hexagonal ordered Ta₀.₅Nb₀.₅C (space group P6̄), same cell size and shape as TaNbN₂
functional: rSCAN
electronic DOS in a window of about ±0.4 eV centered on the Fermi energy: 0.532 states/eV per atom

rhombohedral AlBi₂FeO₆ (space group R3)
functional: PBE
effective mass of electrons: 3.22 m₀

tetragonal perovskite BaTiO₃
functional: PBE
direction-averaged optical dielectric constant: 6.350
isotropically averaged refractive index n(λ → ∞): 2.520
optical anisotropy Δn (n_e − n_o): -0.077
measured: electronic permittivity = 5.4, refractive index = 2.49 (at 514 nm), size of the birefringence = 0.055 (tetragonal, single crystal, at 589 nm, 298 K)

1T-HfSe₂ (space group P3̄m1), ε_[112̄0] = -0.5%, uniaxial
functional: LDA
mean atomic volume: 23.2 Å³/atom

hexagonal MgCo₂ (space group P6₃/mmc), ferromagnetic configuration
functional: LDA
cell length a: 4.673 angstrom
cell parameter along the c axis: 7.672 angstrom
density: 6.508 g/cm³
average nearest-neighbor distance ⟨d_NN⟩: 2.447 angstrom
measured: MgCo2 (MgZn2 type (C14), P63/mmc): a = 4.86, c = 7.92 Å

TiCrC2 (space group R-3m), -0.8% biaxial strain in the (11-20) plane
functional: LDA
electronic DOS in a window of about ±0.2 eV centered on the Fermi energy: 0.494 states/eV per atom
mean Fermi velocity ⟨v_F⟩: 2.831 10⁵ m/s

orthorhombic RuIr₂VO₈ (space group Cmm2)
functional: CHGNet 0.3.0 (machine-learned potential)
lowest Γ-point phonon frequency excluding acoustic modes (imaginary reported as negative): -28.82 1/cm

tetragonal Ba₂RuSnO₆ (space group P4/mmm), ε_[100] = -1%, uniaxial
functional: PBE
mean atomic volume: 13.9 Å³/atom

rhombohedral SrAl₂ZrO₆ (space group R32)
functional: HSE06@PBE
calculated lowest direct bandgap: 5.528 eV

hexagonal Zr₆AlSiC₄ (space group P6̄m2)
functional: PBEsol
remark: doubtful: it includes the strain energy of another functional's geometry
formation energy per atom: -0.87 eV atom⁻¹

trigonal MgCdNF (space group P3m1), under biaxial strain of +3% in the (0001) plane, other dimensions fixed
functional: PBEsol
remark: without LO-TO splitting
highest-frequency Γ mode without LO–TO splitting: 545 1/cm

trigonal Hg₃Cd₃SeTe₅ (space group P3m1)
functional: PBEsol
mean atomic volume: 33.4 Å³/atom

PrVO3 (space group Pm-3m)
functional: HSE06
calculated VBM–CBM gap: 0.00 eV

dolomite-type SrB₂SnO₆, (0001) in-plane biaxial strain of +2%
functional: PBE
E_strain: 6.489 meV per atom
average in-plane stress (tensile positive): 4.403 GPa

GeSe, ultrathin sheet, in-plane strain: -1%, biaxial
functional: PBEsol
ionization potential: 4.10 eV

trirutile-type MgTa₂O₆, 8 GPa
functional: revPBE
calculated VBM–CBM gap: 3.00 eV
measured: MgTa2O6 (P42/mnm): optical gap = 4.28 eV (at an unstated temperature, from the absorption edge in transmission, on a single crystal)

monoclinic ScCu₂InO₄ (space group C2/m), (010) in-plane biaxial strain of +1%
functional: r²SCAN
remark: doubtful
directionally averaged hole effective mass (harmonic mean): 3.806 m₀

ZnTe (space group F-43m), -1.2% biaxial strain in the (001) plane
functional: SevenNet-0 (machine-learned potential)
remark: without LO-TO splitting
highest-frequency Γ mode without LO–TO splitting: 159 1/cm
measured: unstrained ZnTe (zinc blende, F-43m): highest zone-centre phonon = 177 cm⁻¹ (single crystal, 300 K, off-resonance Raman)

Co2NiRh2CuAl6 (space group Pmm2)
functional: PBEsol
formation energy per atom: -0.71 eV atom⁻¹

rhombohedral ordered MgGe₀.₅Si₀.₅O₃ (space group R3)
functional: rigid-ion Morse (force field)
VRH shear modulus G: 88.36 GPa
Young's modulus (Voigt–Reuss–Hill average): 230.1 GPa
elastic constant C11: 382.3 GPa
elastic constant C12: 158.7 GPa
elastic constant C13: 88.77 GPa
elastic constant C33: 327.3 GPa

tetragonal TiSiO₄ (space group I4̄)
functional: PBEsol
density: 1.880 g/cm³
average nearest-neighbor distance ⟨d_NN⟩: 1.655 angstrom
cell length a: 5.591 angstrom
cell parameter along the c axis: 7.908 angstrom

trigonal InNO₄ (space group P3₂21), ε_[112̄0] = -3%, uniaxial
functional: SevenNet-0 (machine-learned potential)
E_strain: 1.079 meV per atom
σ (uniaxial, tension positive): -1.334 GPa

Mn7FeNi8 (space group Fmmm)
functional: PBE
isotropic aggregate V_P: 5.264 km/s
S-wave velocity of the polycrystalline material: 2.452 km/s
Debye temperature Θ_D from the average sound velocity: 355.7 K

Cu2ZnPbS4 (space group I-42m)
functional: r²SCAN
electronic DOS in a window of about ±0.2 eV centered on the Fermi energy: 0.243 states/eV per atom
energy relative to the I4̄ phase: 0.97 meV per atom